Computed values

- tetragonal FeLiF₄ (space group I-4, #82): HSE06 magnetic moment per atom 0.8 Bohr magnetons per atom
- monoclinic ordered GeS₁.₅Se₀.₅ (space group Pm, #6): OFR2 (remark: doubtful: it includes the strain energy of another functional's geometry) formation energy -0.3 eV/atom
- triclinic CsSeO₄ (space group P-1, #2): HSE06 computed bandgap 5.8 eV
- orthorhombic SnSrO₃ (space group Imma, #74), +4.5% shear strain between [001] and [100]: rigid-ion Morse (force field) (remark: doubtful) E_strained − E_unstrained 5.210 meV per atom, shearing stress 3.304 GPa
- cubic AlNiCoNb (space group F-43m, #216): PBEsol density of states within about 0.2 eV of the Fermi energy 0.995 states/eV per atom, mean magnitude of the group velocity on the Fermi surface 2.135 10⁵ m/s, spin polarization near EF -22.90 %, maximum atom-resolved spin moment 0.510 μ_B
- Sr3CaBr8 (space group I4/mmm), +3% uniaxial strain along [001], other dimensions held: r2SCAN E_strained − E_unstrained 5.857 meV per atom, uniaxial tensile stress (negative in compression) 1.845 GPa
- CsLi2Cl3 (space group Immm): GW (G₀W₀@r2SCAN) computed bandgap 8.2 eV
- monoclinic CdLi₂SiSe₂Te₂ (space group C2, #5): DD-RSH-CAM computed bandgap 2.7 eV
- rhombohedral SnPb₆Se₇ (space group R-3m, #166): HSE06 formation energy -0.6 eV/atom
- rhombohedral Sn₂ZnFeO₆ (space group R3, #146): PBEsol density of states within about 0.2 eV of the Fermi energy 0.498 states/eV per atom, spin polarization near EF -95.43 %, arithmetic mean of the Voigt and Reuss shear moduli 47.09 GPa, VRH-averaged elastic modulus E 128.9 GPa, C11 280.3 GPa, C12 156.3 GPa
- rock-salt NaCl (space group Fm-3m): WC V/N 22 Å³ per atom [experimental value: volume 22.43 Å³/atom (diffraction)]
- BaMgAlSn2 (space group I-4m2), +2.25% shear strain between [001] and [100]: PET-MAD-S 1.6 (machine-learned potential) E_strained − E_unstrained 0.777 meV per atom, shearing stress 0.400 GPa